DFT results

ZnSr2Ba2 (space group P4/mmm, tetragonal) by DFT (r2SCAN) → average volume per atom 53.6 Å3/atom
HfVW2 (space group F-43m) by hybrid DFT (HSE06) → average volume per atom 16.3 Å3/atom
MoTiSi2 (space group Immm, orthorhombic) by rev-vdW-DF2 → average volume per atom 14.5 Å3/atom
Cu2ZnSnSe4 (space group I-42m), -2.4% uniaxial strain along [110] by PBEsol+U → average volume per atom 22.3 Å3/atom [experiment: unstrained Cu2ZnSnSe4 (I-42m): volume 22.93 Å³/atom (diffraction)]
Pt3V2 (space group I4/mmm, tetragonal) by vdW-DF3-opt2 → average volume per atom 14.3 Å3/atom
NaCaLuH6 (space group P-6), -1.5% biaxial strain in the (0001) plane by r2SCAN+SOC → average volume per atom 10.5 Å3/atom
Al7AuLa2 (space group P4mm, tetragonal) by HISS → average volume per atom 20.9 Å3/atom
CrV7 (space group P-4m2, tetragonal) by DFT (r2SCAN) → average volume per atom 13.2 Å3/atom
Ti3Au (space group P4/mmm) by DFT (PBEsol) → average volume per atom 16.5 Å3/atom [experiment: Ti3Au (Pm-3m): volume 17.83 Å³/atom (diffraction)]
Pd5Ge (space group C2/m, monoclinic) by DFT (PBEsol) → average volume per atom 14.6 Å3/atom
Sn3CdZnO8 (space group Cm, monoclinic), uniaxial strain ∥ [010]: +0.5% by DFT (r2SCAN) → average volume per atom 13.1 Å3/atom
Ba2IrCu (space group R3m) by r2SCAN+SOC → average volume per atom 35.3 Å3/atom
GeBiO2I (space group I4mm, tetragonal) by hybrid DFT (HSE06) → average volume per atom 20.9 Å3/atom
SnIn2GeS4 (space group P2/m, monoclinic) by DFT (r2SCAN) → average volume per atom 22.2 Å3/atom
Sr2TeBr2 (space group R-3m, rhombohedral) by rev-vdW-DF2 → average volume per atom 37.2 Å3/atom
PbCaC4N4S4 (space group C2, monoclinic) by hybrid DFT (HSE06) → average volume per atom 18.7 Å3/atom